Computed values

According to rev-vdW-DF2, strontium subnitride (Sr2N) (No. 166) has a DOS near EF (about ±0.2 eV) of 0.332 states/eV per atom and an average band velocity magnitude at EF of 4.619 10⁵ m/s.
According to SevenNet-0 (machine-learned potential), Sn2Al3IrScY2 (No. 38) (remark: without LO-TO splitting) has a highest Γ-point phonon frequency of 330 cm⁻¹.
At the r²SCAN level, La6As2SbBi3 (No. 12) ((010) biaxial strain, ε = +1%) shows an atomic volume of 34.5 Å^3/atom.
At the r²SCAN+rVV10 level, rammelsbergite (nickel diarsenide) ((001) biaxial strain, ε = +1.5%) shows a DOS near EF (about ±0.2 eV) of 0.384 states/eV per atom, an E_strained − E_unstrained of 4.257 meV atom⁻¹ and a mean biaxial stress (tension positive) of 2.926 GPa.
According to r²SCAN, TaK2Br6 (No. 225) (+1.2% axial strain in the [110] direction) has a DOS near EF (about ±0.2 eV) of 0.973 states/eV per atom, an E_strained − E_unstrained of 0.295 meV atom⁻¹ and a uniaxial tensile stress (negative in compression) of 0.216 GPa.
At the r²SCAN level, AlGa2In3P6 (No. 6) (pressurized to 6 GPa) shows an electron band mass of 0.36 m_0.
According to r²SCAN, Sc8Cd3Ag (C2/m) (+1.12% shear strain between [010] and [100]) has an average nearest-neighbour interatomic distance of 3.051 Å, a shortest Sc–neighbor distance in the first coordination shell of 3.034 Å and a longest Sc–X distance (X = first-shell neighbor) of 3.329 Å.
According to PBEsol, Mo4W5 (No. 139) (+3% axial strain in the [110] direction) has an atomic volume of 15.8 Å^3/atom.
According to r²SCAN, RhMn4La2B4 (No. 69) has a DOS near EF (about ±0.4 eV) of 0.511 states/eV per atom, a spin polarization P close to the Fermi level of -45.08 % and a largest atomic spin magnetic moment of 2.527 μ_B.
According to PBEsol, HfLa3N2 (No. 139) has an atomic volume of 21.3 Å^3/atom.
At the HSE06+D3 level, rhombohedral bismuth selenide (+1.5% axial strain in the [1-100] direction) shows an atomic volume of 29.3 Å^3/atom. As measured, unstrained Bi2Se3 (R-3m) has a volume of 28.38 Å³/atom (diffraction).
At the LMBJ level, GaY3O6 (No. 36) (remark: doubtful) shows a hole effective mass mh* harmonically averaged over directions of 2.333 m_0.
At the HISS level, NiS2 (P63mc) shows a DOS near EF (about ±0.2 eV) of 0.172 states/eV per atom.
At the PBEsol level, ruthenium (Ru) (+1.5% axial strain in the [11-20] direction) shows an atomic volume of 13.4 Å^3/atom. Experiment gives unstrained Ru (P63/mmc) a volume of 13.57 Å³/atom (diffraction).
At the MS0 level, CuFr2Cl5 (No. 123) (remark: doubtful: the k-mesh, or the interpolation on it, may be too coarse) shows a largest atomic spin magnetic moment of 0.609 μ_B.
According to PBEsol, HfNa2Cl4Br2 (No. 12) (remark: doubtful) has an electron band mass of 2.09 m_0.